According to r2SCAN meta-GGA, BF₆K₂Na [Fm3̄m, No. 225] has a volume of 11.8 Å³ per atom.

According to r2SCAN meta-GGA, KO₂Ti [R3̄m, No. 166] has an E_f of -2.59 eV per atom.

At the r2SCAN+rVV10 level, LaNa₃Sb₂ [P2₁/m, No. 11] shows a volume of 29.9 Å³ per atom.

According to DFT (PBE), Fe₂GaNi [P4/nmm, No. 129] has a net magnetic moment μ of 1.21 μB/atom. Experiment gives Fe2GaNi (inverse Heusler, Hg2CuTi type, F-43m) a saturation moment per atom of 1.222 μB (SQUID magnetometry).